Calculated properties

1. rock-salt SnAs [Fm-3m]: DFT-LDA cell volume per atom 23.3 Å3/atom
2. fcc Ir [Fm-3m, No. 225]: GFN1-xTB (tight binding) cell volume per atom 15.2 Å3/atom [measured: volume = 14.15 Å³/atom (diffraction)]
3. Ti2Si3C5 [R3m], -1.5% biaxial strain in the (0001) plane: GGA-PBE cell volume per atom 11.3 Å3/atom
4. NSc [P63/mmc, No. 194], biaxially strained by +0.75% in the (0001) plane: PET-OMat-S (machine-learned potential) cell volume per atom 13.8 Å3/atom [measured: unstrained NSc (Fm-3m): volume = 11.46 Å³/atom (diffraction)]
5. Ag3I4Na [P-43m, No. 215], biaxially strained by +0.75% in the (001) plane: GFN1-xTB (tight binding) cell volume per atom 37.0 Å3/atom
6. HfO4Sn [P-4m2, No. 115]: r²SCAN cell volume per atom 11.2 Å3/atom
7. Cs2Tl2BrCl5 [I4mm], -3.6% uniaxial strain along [100]: PET-OMAD-S (machine-learned potential) cell volume per atom 34.3 Å3/atom
8. Li2NbO7SrTa [Cmcm, No. 63]: SevenNet-l3i5 (machine-learned potential) cell volume per atom 12.3 Å3/atom
9. magnesite (CMgO3), uniaxially strained by +2.4% along [11-20]: PET-OMat-S (machine-learned potential) cell volume per atom 9.8 Å3/atom [measured: unstrained CMgO3 (R-3c): volume = 9.31 Å³/atom (diffraction)]
10. INa [Fm-3m, No. 225], under an applied pressure of 2 GPa: SevenNet-0 (machine-learned potential) cell volume per atom 30.9 Å3/atom [measured: INa (Fm-3m) at ambient pressure: volume = 33.90 Å³/atom (diffraction)]
11. Si6Ta2V [C222, No. 21]: MACE-MPA-0 (machine-learned potential) cell volume per atom 14.0 Å3/atom
12. CNNbV [R3m, No. 160]: PET-OMAD-S (machine-learned potential) cell volume per atom 9.8 Å3/atom
13. Ba2O6TiZr [Pmm2, No. 25]: rigid-ion Morse (force field) cell volume per atom 13.8 Å3/atom
14. hcp Fe: DFT-LDA cell volume per atom 9.6 Å3/atom [measured: Fe (Im-3m): volume = 11.77 Å³/atom (300 K, diffraction)]
15. VOSe [Cmmm], -3.6% uniaxial strain along [100]: GGA-PBEsol cell volume per atom 13.7 Å3/atom
16. InS3Sb [R3m, No. 160]: PBE+D3(BJ) cell volume per atom 22.9 Å3/atom